Simulation summary

compound; space group; method; remark; result; expt.
MnRu; Pm3̄m, cubic; r²SCAN; -; "largest atomic moment 3.41 μB; magnetisation 1.37 T; size of the spin polarisation at Fermi level 62 %; lead of parallel spins over the best other order 28 meV per magnetic atom"; -
Sc3FeC4; Immm; r²SCAN; -; "largest atomic moment 2.26 μB; magnetisation 0.06 T; size of the spin polarisation at Fermi level 4 %; lead of parallel spins over the best other order -42 meV per magnetic atom"; -
Fe₂Co₂BeB₄; Immm, orthorhombic; r²SCAN; -; "largest atomic moment 2.21 μB; magnetisation 0.00 T; size of the spin polarisation at Fermi level 0.0 %; lead of parallel spins over the best other order -50.4 meV per magnetic atom"; -
Y₅PdTe₄; I4/m, tetragonal; r²SCAN; the magnetic order is undecided; "largest atomic moment 0.04 μB; magnetisation 0.03 T; size of the spin polarisation at Fermi level 45 %; lead of parallel spins over the best other order 1 meV per magnetic atom"; -
Li₃NiMnO₅; P2/c, monoclinic; r²SCAN+U; -; "largest atomic moment 2.60 μB; magnetisation 0.00 T; lead of parallel spins over the best other order -7 meV per magnetic atom"; -
CaY₅Cu₂Zn₂; P4/mmm, tetragonal; r²SCAN; -; "largest atomic moment 0.14 μB; magnetisation 0.05 T; size of the spin polarisation at Fermi level 24 %"; -
Lu3FeN4; Pmmm; r²SCAN; -; "largest atomic moment 2.10 μB; magnetisation 0.00 T; size of the spin polarisation at Fermi level 0.0 %; lead of parallel spins over the best other order -246.4 meV per magnetic atom"; -
MnPtAl2; I4/mmm; r²SCAN; -; "largest atomic moment 3.31 μB; magnetisation 0.00 T; size of the spin polarisation at Fermi level 0.0 %; lead of parallel spins over the best other order -239 meV per magnetic atom"; -
BaAuGa; P6₃/mmc, hexagonal; r²SCAN; -; "largest atomic moment 0.08 μB; magnetisation 0.06 T; size of the spin polarisation at Fermi level 38 %; lead of parallel spins over the best other order 4.7 meV per magnetic atom"; -
CuMnO₂; C2/m, monoclinic; r²SCAN+U; -; "largest atomic moment 3.39 μB; magnetisation 0.00 T; lead of parallel spins over the best other order -26 meV per magnetic atom"; ordered moment 3.03 μB (for Mn, 4 K, neutron powder diffraction)
NaRh₂H₂; I4/mmm, tetragonal; r²SCAN; the magnetic order is undecided; "largest atomic moment 0.43 μB; magnetisation 0.00 T; size of the spin polarisation at Fermi level 0.0 %; lead of parallel spins over the best other order -0.5 meV per magnetic atom"; -
hexagonal FeNiGe; -; r²SCAN; -; "largest atomic moment 2.79 μB; magnetisation 0.00 T; size of the spin polarisation at Fermi level 0.0 %; lead of parallel spins over the best other order -51 meV per magnetic atom"; -